Calculated properties

According to DFT-PBEsol, MoP (P-6m2) has a volume of 14.1 Å³/atom. Experiment gives it a volume of 14.35 Å³/atom (diffraction). According to DFT-PBEsol, hexagonal ordered Mg$_{0.5}$Zn$_{0.5}$O (P$\bar{6}$m2) (-2% equibiaxial strain in (0001)) has a volume of 11.0 Å³/atom. At the DFT-PBEsol level, Pt (Fm-3m) (at 2.5 GPa) shows a volume of 14.9 Å³/atom. Measurements on Pt (Fm-3m) at ambient pressure find a volume of 15.08 Å³/atom (diffraction). At the MEAM (force field) level, B2 PdCu (Pm$\bar{3}$m) (pressure: 10 GPa) shows a volume of 12.1 Å³/atom. As measured, PdCu (Pm-3m) at ambient pressure has a volume of 13.34 Å³/atom (diffraction). At the DFT-PBE level, half-Heusler titanium nickel tin (pressure: 5 GPa) shows a volume of 16.9 Å³/atom. In experiments on TiNiSn (F-43m) at ambient pressure, the volume is 17.44 Å³/atom (diffraction). At the GFN1-xTB (tight binding) level, gallium phosphide (pressure: 8 GPa) shows a volume of 20.5 Å³/atom. In experiments on GaP (F-43m) at ambient pressure, the volume is 20.24 Å³/atom (diffraction). According to revPBE, zinc telluride (-0.8% equibiaxial strain in (001)) has a volume of 30.2 Å³/atom. As measured, unstrained ZnTe (F-43m) has a volume of 28.22 Å³/atom (diffraction). According to DFT (LDA), perovskite KMgF3 (Pm-3m) has a volume of 11.9 Å³/atom. In experiments on KMgF3 (Pm-3m), the volume is 12.67 Å³/atom (diffraction). At the DFT-PBE level, Ga2AlP2As (P3m1) shows a volume of 21.8 Å³/atom. According to DFT (LDA), tetragonal TiSiC$_2$ (P$\bar{4}$m2) (-1% equibiaxial strain in (110)) has a volume of 11.3 Å³/atom. At the DFT-r2SCAN level, trigonal HfMoC (P3m1) shows a volume of 14.1 Å³/atom. According to PET-OMAD-S (machine-learned potential), zinc-blende beryllium sulfide (F$\bar{4}$3m) has a volume of 14.2 Å³/atom. At the RPBE+D3 level, zinc-blende ZnS (F$\bar{4}$3m) shows a volume of 19.6 Å³/atom. Experiment gives it a volume of 19.84 Å³/atom (diffraction). According to vdW-DF-cx, tetragonal MoCu (P4/mmm) has a volume of 13.5 Å³/atom. According to SCC-DFTB (tight binding), 4H-silver (-3% equibiaxial strain in (0001)) has a volume of 18.6 Å³/atom. As measured, unstrained Ag (P63/mmc) has a volume of 18.04 Å³/atom (diffraction). At the DFT-PBEsol level, rock-salt barium sulfide (pressure: 6 GPa) shows a volume of 28.8 Å³/atom. Measurements on BaS (Fm-3m) at ambient pressure find a volume of 32.58 Å³/atom (diffraction).